DFT results

We ran r2SCAN on Au4InSb3 (Cmmm) (under biaxial strain of -0.75% in the (010) plane) and found that its lattice constant a is 8.008 Å, its length of lattice vector b is 11.41 Å, its lattice constant c is 3.993 Å, its theoretical density is 11.54 g cm⁻³, its average nearest-neighbor distance ⟨dNN⟩ is 2.827 Å and its smallest first-neighbour distance of gold is 2.826 Å.
We ran r2SCANh on Zn8SeS3Te4 (C2) and found that its theoretical Eg^dir is 2.507 eV.
We ran PET-MAD-S 1.6+D3(BJ) (machine-learned potential) on CsKTeSe (P3m1) (under uniaxial strain of +2.4% in the [11-20] direction) and found that its cell volume per atom is 44 Å^3/atom.
When TiFeAs (P-62m) is calculated with PBEsol, the density of states within about 0.2 eV of the Fermi energy is 0.836 states/eV per atom, the G_VRH is 104.6 GPa, the Hill-averaged Young's modulus is 268.4 GPa, the elastic constant C11 is 341.7 GPa, the elastic constant C12 is 127.2 GPa and the elastic constant C13 is 146.7 GPa.
When KLaI4 (P4/mmm) is calculated with BEEF-vdW (remark: without LO-TO splitting), the highest optical phonon frequency at Γ is 135 1/cm.
When K2FeF5 (P4/mmm) is calculated with PBEsol, the cell volume per atom is 17 Å^3/atom. Experiment gives K2FeF5 (C2/m) a volume of 15.10 Å³/atom (296 K, diffraction).
When C16H48Ge4Ga2P2 (P-1) is calculated with DD-r2SCANH, the theoretical Eg^dir is 6.776 eV.
We ran r2SCAN on TiNb4 (I4/m) and found that its density of states within about 0.2 eV of the Fermi energy is 1.504 states/eV per atom.
When Ti3Pt4 (I4/mmm) is calculated with PET-OMat-S (machine-learned potential), the G_VRH is 57.01 GPa, the Hill-averaged Young's modulus is 154.1 GPa, the elastic constant C11 is 201.6 GPa, the elastic constant C12 is 163.6 GPa, the elastic constant C13 is 143.5 GPa and the elastic constant C33 is 258.1 GPa.
We ran rVV10 on ReF6 (R-3) and found that its cell volume per atom is 14 Å^3/atom.
When BeZn3Cd6S2Te8 (P1) is calculated with r2SCAN, the direction-averaged hole mass mh (harmonic mean) is 0.449 mₑ.
We ran SevenNet-l3i5 (machine-learned potential) on Hf5MoNi4 (P4/mmm) and found that its G_VRH is 35.73 GPa, its Hill-averaged Young's modulus is 99.57 GPa, its elastic constant C11 is 209.9 GPa, its elastic constant C12 is 124.2 GPa, its elastic constant C13 is 131.2 GPa and its elastic constant C33 is 207.4 GPa.
When MnNi5Cu6 (Immm) (pressure: 3 GPa) is calculated with r2SCAN+rVV10, the density of states within about 0.4 eV of the Fermi energy is 0.841 states/eV per atom, the spin polarization near EF is -43.18 % and the maximum local spin moment is 3.817 Bohr magnetons.
When tetragonal scheelite BiVO4 (I41/a) (under biaxial strain of -0.8% in the (001) plane) is calculated with DSH, the theoretical Eg^dir is 4.108 eV.
When BSe (P63/mmc) is calculated with LDA, the cell volume per atom is 13 Å^3/atom.
When Mn4RuGe (Cmmm) is calculated with PBEsol+DMFT, the maximum long-time d-shell magnetic moment in the paramagnetic phase is 1.625 Bohr magnetons, the maximum equal-time d-shell moment is 2.537 Bohr magnetons and the quasiparticle mass enhancement factor m*/mb is 2.782.
When TeO2Cl2 (Fdd2) is calculated with SevenNet-l3i5+D3(BJ) (machine-learned potential), the cell volume per atom is 24 Å^3/atom.
We ran r2SCAN on cubic KCdF3 (Pm-3m) (in the RbCdF3 lattice) and found that its average electron effective mass is 0.47 mₑ.
When Ca2RuIrO6 (C2/m) is calculated with r2SCAN (remark: doubtful: the run may have ended in a false, metastable or unconverged electronic or spin state), the formation enthalpy is -2.0 eV per atom.
When ScHfAu4Si2 (Amm2) is calculated with vdW-DF3-opt2, the cell volume per atom is 17 Å^3/atom.
When YAs (Pm-3m) (in the YSb lattice) is calculated with HSE06, the density of states within about 0.2 eV of the Fermi energy is 0.247 states/eV per atom.
We ran revTPSS on MnPd9Au2 (P4/mmm) and found that its density of states within about 0.4 eV of the Fermi energy is 1.051 states/eV per atom, its spin polarization near EF is -0.34 % and its maximum local spin moment is 3.963 Bohr magnetons.
We ran rev-vdW-DF2 on TiSn2S6 (R-3) and found that its formation enthalpy is -0.8 eV per atom.
When orthorhombic WP (uniaxially strained by +1.5% along [010], zero transverse strain) is calculated with r2SCAN, the density of states within about 0.2 eV of the Fermi energy is 0.381 states/eV per atom, the strain energy per atom is 3.188 meV/atom and the tension-positive uniaxial stress is 4.710 GPa.